Simulation summary

* orthorhombic ZrNb2 (space group Fmmm, #69), (010) face, thickness t = 19.7 Å: PBE work function φ 4.27 eV
* monoclinic ordered BiBr0.5I2.5 (space group Cm, #8), 2D sheet, 4-layer: r2SCAN+rVV10 (remark: doubtful) electron affinity χ 4.32 eV
* InGa5PAs5 (space group Cm), neutral P-on-Ga antisite (site 2 of 5), 36-atom cell: PBEsol+D3(BJ) theoretical electronic gap between occupied and empty levels 0.000 eV
* PbBrI (space group P3m1), sheet, 1 layer: rev-vdW-DF2 (remark: doubtful) electron affinity χ 4.27 eV
* monoclinic AuAl (space group P2_1/m, #11), (010) face, thickness t = 3.5 Å: PBE avg. NN distance r_NN 2.473 Å, film thickness (nucleus to nucleus) 1.496 Å, smallest interatomic separation 2.473 Å
* trigonal Sn2Ge3Si7 (space group P3m1, #156), neutral vacant Ge site (Va_{Ge}) (site 1 of 3), 36-atom supercell, referenced to the pure elements: MACE-MPA-0 (machine-learned potential) (remark: doubtful) formation energy E_f 2.58 eV
* orthorhombic ordered Ta0.5Nb0.5N (space group Amm2, #38), (100) face, thickness t = 10.3 Å: PW91 work function φ 4.22 eV
* AlB2P2As (space group P3m1): PBE+D3(BJ) electron band mass 0.38 m0
* Janus SnSSe (space group P3m1), sheet, 3 layers: PBE+D3(BJ) theoretical energy band gap 0.64 eV [measured: SnSSe (alloy, P-3m1): band gap 1.59 eV (nanostructure, diffuse reflectance)]
* 1T-hafnium disulfide (space group P-3m1, #164), 2D sheet, 1 monolayer: rVV10 electron affinity χ 5.20 eV
* rhombohedral ordered AlSe0.5S0.5 (space group R3m, #160), 2D sheet, 1 monolayer: PBEsol theoretical direct band gap 2.609 eV
* Ruddlesden-Popper Ba2ZrO4 (space group I4/mmm, #139), Sb substitutional on Zr (Sb_{Zr}), substituted fraction x = 1/5: vdW-DF-cx (remark: doubtful: it includes the strain energy of another functional's geometry) substitution energy 7.70 eV
* monoclinic Pb3ZrTi2O9 (space group Cm, #8), F substitutional on O (F_{O}) (site 3 of 6), substituted fraction x = 1/18: RPBE (remark: doubtful: it includes the strain energy of another functional's geometry) substitution energy -0.24 eV
* cubic Ni2CuZn (space group Fm-3m, #225), (110) face, thickness t = 8.0 Å: LDA (remark: doubtful) electronic density of states near the Fermi level (within about 0.2 eV) 0.545 states/eV per atom
* rhombohedral KNdTe2 (space group R-3m, #166): PBEsol V/N 36.2 A^3/atom [measured: volume 36.97 Å³/atom (diffraction)]
* Ga2AlBAs4 (space group P3m1): PBEsol cell length a 3.833 Å, c lattice constant 12.81 Å, volumetric mass density 4.857 g/cm^3, avg. NN distance r_NN 2.308 Å, smallest interatomic separation 2.090 Å
* monoclinic Mg2Zn5CdO8 (space group Pm, #6): HSE06@PBE theoretical energy band gap 2.66 eV
* monoclinic Mg8S6SeTe (space group Cm, #8): SCAN V/N 24.2 A^3/atom
* monoclinic InGa2Al2PAs4 (space group Cm, #8): PET-OMAD-S (machine-learned potential) enthalpy of formation -0.34 eV per atom
* quartz-type germanium dioxide, (0001) face, thickness t = 9.4 Å: PBEsol+D3 theoretical energy band gap 2.63 eV [measured: bulk GeO2 (hexagonal, quartz type, P3121): band gap 6.6 eV]
* w-BN (space group P63mc), (10-10) surface, 19.9 Å film: r2SCAN theoretical direct band gap 5.216 eV [measured: BN (hexagonal (h-BN), P63/mmc): smallest direct gap 6.45 eV (film, doped, 300 K, photocurrent excitation spectroscopy)]
* rock-salt CsCl (space group Fm-3m), (110) surface, 12.5 Å film: PBE surface energy γ 0.18 J/m2
* hexagonal TiMoSe2Te2 (space group P-6m2, #187), Sb substitutional on Se (Sb_{Se}), biaxially strained by -0.8% in the ordered crystal's own (0001) plane, 1 out of 8: PBE+D3(BJ) substitution energy 1.46 eV
* BiSb3Se2Te4, neutral vacant Te site (Va_{Te}) (site 1 of 4) in a sheet, cell size N_atoms = 20: PBE+D3 (remark: doubtful) VBM depth below vacuum 4.61 eV